Computed values

formula & symmetry & system & theory & remark & highest zone-center phonon [cm-1] & measured \\
\hline
Al₂Ta & P6/mmm & - & PET-OMAD-S (machine-learned potential) & without LO-TO splitting & 400 & - \\
ordered Sn₀.₅Si₀.₅O₂ & I4̄ & under uniaxial strain of -1.2% in the [001] direction & PBEsol & without LO-TO splitting & 939 & - \\
antifluorite magnesium stannide & Fm3̄m & (001) biaxial strain, ε = +3% & PET-MAD-S 1.6 (machine-learned potential) & without LO-TO splitting & 229 & unstrained Mg2Sn (antifluorite, Fm-3m): highest zone-centre phonon 221 cm⁻¹ (ceramic, 300 K, Raman spectroscopy) \\
AuZn₂ & Fm3̄m & - & PBEsol & without LO-TO splitting & 161 & - \\
AgSe₂Tl & I4̄2d & - & PBEsol & without LO-TO splitting & 178 & - \\
WTaC & R3m & - & SevenNet-l3i5 (machine-learned potential) & without LO-TO splitting & 506 & - \\
Ag3Sb & Pmm2 & - & PBEsol & without LO-TO splitting & 155 & - \\
ordered Zr₀.₅Ti₀.₅N & P6̄m2 & at the lattice parameters of ZrMoN₂ & PBEsol & doubtful; without LO-TO splitting & 595 & - \\
Mo2NbCN2 & I4mm & - & PBEsol & without LO-TO splitting & 676 & - \\
AgAl & R3̄m & - & PBEsol & without LO-TO splitting & 329 & - \\
ordered Ta₀.₅Nb₀.₅C & P4/mmm & - & PBEsol & without LO-TO splitting & 610 & - \\
layered alpha-lithium aluminum oxide & - & under uniaxial strain of -3% in the [0001] direction & PET-OMat-S (machine-learned potential) & without LO-TO splitting & 706 & - \\
LaO₂Rb & R3̄m & at a pressure of 7.5 GPa & PBEsol & without LO-TO splitting & 443 & - \\
zinc-blende silicon carbide & - & at a pressure of 5 GPa & PBEsol & without LO-TO splitting & 808 & SiC (3C (zinc blende), F-43m) at ambient pressure: highest zone-centre phonon 797.5 cm⁻¹ (292 K, FTIR reflectance) \\
lead metatantalate & P3̄1m & - & PET-OMAD-S (machine-learned potential) & without LO-TO splitting & 730 & - \\
Ca₂N₂Zn & I4/mmm & (001) biaxial strain, ε = +1.6% & PBEsol & without LO-TO splitting & 686 & - \\